First-principles data

## TiWGe4 [F222]
PET-OMAD-S (machine-learned potential) results
atomic volume: 15.1 Å^3/atom

## tetragonal La3MgN [P4/mmm, no. 123]
WC results
atomic volume: 26.1 Å^3/atom

## trigonal CoCu2In2 [P3m1, no. 156], under an applied pressure of 8 GPa
HSE12s results
remark: doubtful: the run may have ended in a false, metastable or unconverged electronic or spin state
atomic volume: 16.4 Å^3/atom

## NiCoO2 [R-3m], +2.4% biaxial strain in the (0001) plane
HSE06 results
atomic volume: 9.8 Å^3/atom

## tetragonal TiPtAuZn [I-4m2, no. 119]
vdW-DF results
atomic volume: 16.7 Å^3/atom

## triclinic Cd5HgS4Te2 [P1, no. 1]
Stillinger-Weber (force field) results
atomic volume: 27.6 Å^3/atom

## 4H hexagonal silver, under uniaxial strain of -1.2% in the [11-20] direction
EAM (force field) results
atomic volume: 17.0 Å^3/atom
experiment: unstrained Ag (P63/mmc): volume 18.04 Å³/atom (diffraction)

## hexagonal ScPdGa [P-6m2, no. 187]
LDA results
atomic volume: 16.3 Å^3/atom

## monoclinic LiCuGa2Se2S2 [C2, no. 5], ε_biax = +1.2% in the (010) plane
PET-OMat-S+D3(BJ) (machine-learned potential) results
atomic volume: 20.5 Å^3/atom

## CdZn4Te5 [P3m1]
MACE-MPA-0 (machine-learned potential) results
atomic volume: 31.2 Å^3/atom

## monoclinic NaLi3Be2Te3S [Cm, no. 8]
HSE06 results
atomic volume: 21.2 Å^3/atom

## tetragonal Hf2Ru [P4/mmm, no. 123]
MS0 results
atomic volume: 18.1 Å^3/atom

## MoPt2-type VPt2, ε_biax = -1% in the (001) plane
PET-MAD-S 1.6 (machine-learned potential) results
atomic volume: 14.3 Å^3/atom
experiment: unstrained VPt2 (Immm): volume 14.39 Å³/atom (diffraction)

## cubic SrPdAu4 [F-43m, no. 216]
SevenNet-0 (machine-learned potential) results
atomic volume: 20.9 Å^3/atom

## monoclinic ordered AlSb0.6As0.4 [Cm, no. 8]
BEEF-vdW results
atomic volume: 27.6 Å^3/atom

## rhombohedral Pd4Ag3Au [R-3m, no. 166]
EAM (force field) results
atomic volume: 15.7 Å^3/atom

## rhombohedral ScFeB2O6 [R-3, no. 148]
HSE06 results
remark: not the ground state
atomic volume: 9.5 Å^3/atom

## bixbyite gallium oxide, under an applied pressure of 4.5 GPa
GFN1-xTB (tight binding) results
atomic volume: 10.5 Å^3/atom
experiment: Ga2O3 (C2/m) at ambient pressure: volume 10.44 Å³/atom (273 K, diffraction)

## cubic Bi12SnO20 [I23, no. 197]
HISS results
atomic volume: 16.2 Å^3/atom

## orthorhombic TiTa3Si2 [Fmm2, no. 42]
PBEsol results
atomic volume: 15.6 Å^3/atom

## hexagonal GaGe5 [P-6m2, no. 187]
r²SCAN+SOC results
atomic volume: 18.6 Å^3/atom

## orthorhombic Ra2Be4As3P [Amm2, no. 38]
r2SCAN results
atomic volume: 20.2 Å^3/atom

## rhombohedral Mg3CdSTe3 [R3m, no. 160]
TM results
atomic volume: 30.5 Å^3/atom

## NaSrInF6 [P312], at 5 GPa
MACE-MPA-0 (machine-learned potential) results
atomic volume: 15.3 Å^3/atom

## orthorhombic K2PtSb2 [Cmcm, no. 63]
AM05 results
atomic volume: 32.4 Å^3/atom

## alpha-arsenic telluride [C2/m, no. 12]
r²SCAN+D3(BJ)+SOC results
atomic volume: 29.1 Å^3/atom
experiment: volume 28.35 Å³/atom (300 K, diffraction)

## trigonal Sc2AlN3 [P-3m1, no. 164]
LDA results
atomic volume: 9.9 Å^3/atom

## hexagonal YSc2Al6 [P6/mmm, no. 191]
PBEsol results
atomic volume: 18.9 Å^3/atom

## CaZnCdGaAl [C2]
HSE06 results
atomic volume: 21.1 Å^3/atom

## KLuS2 [R-3m]
r2SCAN results
atomic volume: 24.7 Å^3/atom
experiment: volume 24.61 Å³/atom (301 K, diffraction)

## NbPdAl [P63/mmc]
optB86b-vdW results
atomic volume: 15.7 Å^3/atom

## tetragonal LaZnSi [I4_1md, no. 109]
HSE03 results
atomic volume: 22.6 Å^3/atom